{"compound": "KBiTi2O6", "space_group": "Pmm2", "lab value": "K0.5Bi0.5TiO3 (alloy, P4mm): optical gap = 3.01 eV (ceramic, direct, UV-visible)", "method": "PW91", "computed electronic band gap [eV]": 2.53}
{"compound": "GaBAs2", "space_group": "P-4m2", "method": "RPBE", "computed electronic band gap [eV]": 0.53}
{"compound": "WTe2", "system": "freestanding sheet, uniaxial ΔL/L_0 = +0.8% along the in-plane direction orthogonal to a shortest lattice vector", "method": "HSE06@PBE", "remark": "doubtful: the step to a band edge, which was taken from another method's bands, may not hold here", "computed electronic band gap [eV]": 1.75}
{"compound": "Sc2InN3", "space_group": "P-3m1", "method": "GW (G0W0@PBEsol)", "computed electronic band gap [eV]": 2.08}
{"compound": "Fe2PtNi", "space_group": "P3m1", "system": "on the lattice of Ru2PtNi", "method": "PW91", "computed electronic band gap [eV]": 0.00}
{"compound": "GaAlAsSb", "space_group": "Pmm2", "method": "LDA", "computed electronic band gap [eV]": 0.15}
{"compound": "Cd2Hg2ZnS5", "space_group": "Imm2", "method": "PBE+D3", "computed electronic band gap [eV]": 0.50}
{"compound": "ordered Sc0.6Ga0.4N", "space_group": "C2/m", "system": "biaxially strained by -2.25% in the (001) plane", "method": "WC", "computed electronic band gap [eV]": 0.99}
{"compound": "Cd3Be3S5Se", "space_group": "P3m1", "system": "[0001] axis strained uniaxially by +2%", "method": "PBEsol+D3", "computed electronic band gap [eV]": 1.31}
{"compound": "monoclinic MnSb2S4", "system": "biaxially strained by +0.75% in the (001) plane", "lab value": "unstrained MnSb2S4 (phase not stated): band gap = 1.0 eV (600 to 750 K, thermal gap, electrical conductivity)", "method": "r²SCAN", "computed electronic band gap [eV]": 1.06}
{"compound": "Li4CoZnIn2", "space_group": "R3m", "system": "biaxially strained by -1.6% in the (10-10) plane", "method": "GGA-PBEsol", "computed electronic band gap [eV]": 0.00}
{"compound": "InAlNSb", "space_group": "Cm", "system": "+1% biaxial strain in the (010) plane", "method": "GGA-PBEsol", "computed electronic band gap [eV]": 0.00}
{"compound": "ordered AgCl0.5Br0.5", "space_group": "R-3m", "system": "biaxially strained by +3% in the (0001) plane", "method": "LDA", "computed electronic band gap [eV]": 0.43}
{"compound": "MnCo3Ni", "space_group": "R3m", "system": "under 4 GPa", "method": "AM05", "computed electronic band gap [eV]": 0.00}
{"compound": "MgZnO2", "space_group": "P-4m2", "system": "+1.5% shear strain between [100] and [001]", "lab value": "MgZnO2 (alloy, P63mc): band gap = 4.5 eV (film)", "method": "GW (G0W0@PBE)", "computed electronic band gap [eV]": 3.58}
{"compound": "In2AlGaO6", "space_group": "R3", "system": "biaxially strained by -3% in the (0001) plane", "method": "PBE+D3", "computed electronic band gap [eV]": 2.16}